Simulation summary

crystal; symmetry; case; method; remark; result; lab value
hexagonal diamond silicon; P6_3/mmc, no. 194; biaxial ε∥ = -3%, (10-10) plane; modified Tersoff (force field); -; volume 19.2 A^3/atom; unstrained Si (Fd-3m): volume 20.02 Å³/atom (298 K, diffraction)
rhombohedral perovskite potassium niobium oxide; -; -; optB88-vdW; doubtful; direction-averaged hole mass mh (harmonic mean) 1.738 mₑ; -
rocksalt cadmium(II) oxide; -; under 2 GPa pressure; PBEsol; without LO-TO splitting; highest-frequency Γ mode without LO–TO splitting 272 1/cm; CdO (rocksalt, Fm-3m) at ambient pressure: highest zone-centre phonon 262 cm⁻¹ (infrared measurements)
ZrCoBi; F-43m, no. 216; -; PET-OMAD-S (machine-learned potential); -; "isotropic shear modulus μ (Hill approximation) 66.01 GPa; VRH Young's modulus 167.9 GPa; second-order elastic constant C11 247.3 GPa; second-order elastic constant C12 60.37 GPa; second-order elastic constant C44 52.15 GPa; Voigt-Reuss-Hill Poisson ratio ν_VRH 0.272"; Poisson's ratio 0.278 (polycrystal, 295 K, ultrasonic speeds of sound)